At the PET-OMat-S (machine-learned potential) level, cubic Y₃SnC in Pm3̄m, no. 221 shows an average volume per atom of 23.3 Å³/atom.

At the HSE06 level, Pt2Mo-type VNi₂ (+0.8% equibiaxial strain in (010)) shows an average volume per atom of 11.1 Å³/atom. When unstrained VNi2 (Immm) is measured, the volume is 11.57 Å³/atom (diffraction).

At the r2SCAN level, cubic ordered PbGe₀.₂₅Sn₀.₇₅ in P4̄3m, no. 215 shows an average volume per atom of 37.0 Å³/atom.

At the r2SCAN level, Co2Sn3Si in Pn-3m shows an average volume per atom of 17.7 Å³/atom.